| Crystal | Space group | measured | Theory | E$_{form}$ [eV/atom] |
|---|---|---|---|---|
| La2MgRh2 | P4/mbm | - | r²SCAN | -0.63 |
| La$_4$PSe$_3$ | Cmmm | - | r2SCAN+rVV10 | -2.21 |
| Ca5Ag3 | I4/mcm | - | r²SCAN | -0.26 |
| Cs$_3$LiHg$_2$Cl$_9$ | P$\bar{3}$m1 | - | r2SCAN+rVV10 | -1.60 |
| Pd3Zn | Pm-3m | - | r²SCAN | -0.32 |
| MgCoCrS$_4$ | Imma | - | r²SCAN | -0.99 |
| CoPt | C2/m | CoPt (P4/mmm): formation enthalpy = -25 kJ/mol (thermochemical compilation) | r²SCAN | -0.08 |
| K$_2$LiZn$_3$F$_{12}$ | R$\bar{3}$m | - | r²SCAN | -2.32 |
| PrCu3Ru4O12 | Im-3 | - | r²SCAN | -1.36 |
| NbCrB | Pnma | - | r²SCAN | -0.48 |
| Tl$_2$TeBr$_2$Cl$_4$ | I4/m | - | r2SCAN+rVV10 | -0.92 |
| MnSc$_2$TiO$_6$ | P2$_1$/c | - | r2SCAN+U | -3.32 |
| Rb2PdTe3O12 | R-3m | - | r²SCAN | -1.20 |
| C$_6$H$_8$N$_2$O$_2$S | P$\bar{1}$ | - | r2SCAN+rVV10 | -0.31 |
| RbIn2TiBr6 | P-1 | - | r2SCAN+U+rVV10 | -1.24 |
| CaYAu$_4$Zn$_2$ | P4/mmm | - | r²SCAN | -0.58 |
| FeRh$_5$Pd$_2$ | I4/mmm | - | r²SCAN | -0.02 |
| K$_3$HgPb$_4$ | Pmmn | - | r²SCAN | -0.29 |
| Sr$_2$VO(AsO$_4$)$_2$ | Cc | - | r2SCAN+U | -2.42 |
| hexagonal antiperovskite Ba$_3$BiN | - | - | r2SCAN+rVV10 | -1.09 |
| TiZnGa$_2$ | P4/mmm | - | r²SCAN | -0.41 |
| Sr$_3$Pd$_6$As$_4$P$_2$ | Immm | - | r²SCAN | -0.87 |
| Y$_2$Hf$_3$Si$_4$ | P2$_1$/c | - | r²SCAN | -0.88 |
| RbBiSe$_2$ | R$\bar{3}$m | - | r2SCAN+rVV10 | -0.92 |
| Hf$_2$Ru$_5$GaB$_2$ | P4/mbm | - | r²SCAN | -0.70 |
| PtAu$_{14}$Sn | Amm2 | - | r²SCAN | -0.01 |
| C$_{28}$H$_{14}$Cl$_2$N$_4$ | P$\bar{1}$ | - | r2SCAN+rVV10 | 0.08 |
| MgBeTe$_2$ | I$\bar{4}$2d | - | r2SCAN+rVV10 | -0.71 |
| L12 Ni3Ge | Pm-3m | formation enthalpy = -117 kJ/mol, or -0.303 eV/atom | r²SCAN | -0.24 |
| K$_3$InW$_2$O$_9$ | P$\bar{3}$m1 | - | r²SCAN | -2.27 |
| Rh$_2$IrAl$_3$ | P4/mmm | - | r²SCAN | -1.13 |
| Zr2AtBr5 | Amm2 | - | r2SCAN+rVV10 | -1.46 |